Simulation summary

A15 Nb3Sn (Pm-3n) (+1.5% biaxial strain in the (001) plane, other dimensions held) was studied in LDA, where its calculated Eg equals 0.00 eV. In experiments on unstrained Nb3Sn (A15, Pm-3n), the band gap is 0 eV (a metal, no gap).
GaBAsSb (R3m) (+1.6% biaxial strain in the (0001) plane) was studied in LDA, where its calculated Eg equals 0.71 eV.
Within HSE06@PBE, wurtzite BeO (P63mc) is found to have a calculated Eg of 9.60 eV. In experiments on it, the band gap is 10.6 eV (wurtzite).
cubic AlAs was studied in PBEsol+D3(BJ), where its calculated Eg equals 1.29 eV. Experimentally, it has a band gap of 2.16 eV (approximate).
alpha-CuGaO2 (+2% biaxial strain in the (0001) plane, other dimensions held) was studied in HSE06, where its calculated Eg equals 2.25 eV. In experiments on unstrained CuGaO2 (R-3m), the band gap is 2.55 eV (powder, optical absorption).
BN (F-43m) (+2.4% uniaxial strain along [110], other dimensions held) was studied in WC, where its calculated Eg equals 4.08 eV. Experimentally, unstrained BN (zincblende, F-43m) has a band gap of 6.2 eV (298 K).
WGeSi (I4mm) was studied in AM05, where its calculated Eg equals 0.00 eV.
AlBAs2 (P-4m2) (+0.5% uniaxial strain along [100]) was studied in HSE06@PBE, where its calculated Eg equals 1.31 eV.
Within r²SCAN, AuIn2Sn (P-6m2) is found to have a calculated Eg of 0.00 eV.
Within r²SCAN, L12 LaPd3 (Pm-3m) (-3.6% biaxial strain in the (001) plane) is found to have a calculated Eg of 0.00 eV. As measured, unstrained LaPd3 (Pm-3m) has a band gap of 0 eV (a metal, no gap).
Li2O (Fm-3m) (+0.75% shear strain between [001] and [110]) was studied in r²SCAN, where its calculated Eg equals 5.75 eV. Experiment gives unstrained Li2O (Fm-3m) a band gap of 8.0 eV (single crystal).
Within HSE06, cubic BAs (F-43m) (+2.25% biaxial strain in the (001) plane, other dimensions held) is found to have a calculated Eg of 1.60 eV. As measured, unstrained BAs (cubic (zinc blende), F-43m) has a band gap of 1.82 eV (single crystal, 300 K, UV-visible absorption).
Within mBJ, wurtzite MgO (P6_3mc) (on the lattice of ZnO) is found to have a calculated Eg of 5.94 eV. Experiment gives unstrained MgO (Fm-3m) a band gap of 7.8 eV (direct).
Within PBEsol, AlBNAs (R3m) (-3% biaxial strain in the (0001) plane) is found to have a calculated Eg of 0.00 eV.
Within HSE06@PBE, LuAsO3 (R-3c) is found to have a calculated Eg of 1.09 eV.
marcasite-type RuAs2 (Pnnm) (+2% biaxial strain in the (001) plane, other dimensions held) was studied in PBE0@PBE (remark: doubtful: the k-points may have missed a band edge, or a crossing of bands), where its calculated Eg equals 1.67 eV. As measured, unstrained RuAs2 (Pnnm) has an optical gap of 0.8 eV (300 K, direct, approximate).
Within LDA, wurtzite AlN (+1% biaxial strain in the (0001) plane) is found to have a calculated Eg of 4.36 eV. Experimentally, unstrained AlN (wurtzite, P63mc) has a band gap of 6.2 eV (298 K).
ordered Ga0.5Al0.5N (P3m1) (+2.4% biaxial strain in the (0001) plane, other dimensions held) was studied in HSE06@PBE, where its calculated Eg equals 3.77 eV.
Within B3LYP, hexagonal diamond Si (P6_3/mmc) (-3% biaxial strain in the (10-10) plane) (remark: doubtful: the step to a band edge, which was taken from another method's bands, may not hold here) is found to have a calculated Eg of 1.10 eV. In the lab, unstrained Si (4H, P63/mmc) shows an optical gap of 1.2 eV (single crystal).
Within PBE0, ScAl2N3 (P3m1) is found to have a calculated Eg of 4.96 eV.
Na4IF3 (Pm-3m) was studied in HSE06@PBE, where its calculated Eg equals 6.18 eV.
VNbC2 (P-6m2) was studied in AM05, where its calculated Eg equals 0.00 eV.
dolomite CaMgC2O6 (R-3) was studied in PBEsol, where its calculated Eg equals 5.03 eV.
TaAl3 (I4/mmm) (on the lattice of VAl3) was studied in TPSS, where its calculated Eg equals 0.00 eV. Experimentally, unstrained TaAl3 (I4/mmm) has a band gap of 0 eV (metallic, no gap).
Al3BN2P2 (P-4m2) (+0.8% uniaxial strain along [001]) was studied in HSE06, where its calculated Eg equals 1.04 eV.
B3 BeSe (at 3 GPa) was studied in HSE06@PBE, where its calculated Eg equals 3.37 eV. In the lab, BeSe (F-43m) at ambient pressure shows a band gap of 4.2 eV.
zircon-type ScPO4 (I4_1/amd) was studied in HSE06, where its calculated Eg equals 6.79 eV. Experiment gives it a band gap of 7.2 eV.
B2NP (P3m1) (+1.6% uniaxial strain along [1-100]) was studied in HSE06@PBE, where its calculated Eg equals 1.06 eV.
Within AM05, rock-salt ScN (Fm-3m) is found to have a calculated Eg of 0.00 eV. Measurements on it find a band gap of 0.9 eV.
Within PBE, VB2 (P6/mmm) (on the lattice of TaB2) is found to have a calculated Eg of 0.00 eV. As measured, unstrained VB2 (P6/mmm) has a band gap of 0 eV (a metal, no gap).
Within PBE, TaNb2 (I4/mmm) is found to have a calculated Eg of 0.00 eV.
Al3PAs2 (I-4m2) was studied in PBEsol+D3, where its calculated Eg equals 1.36 eV.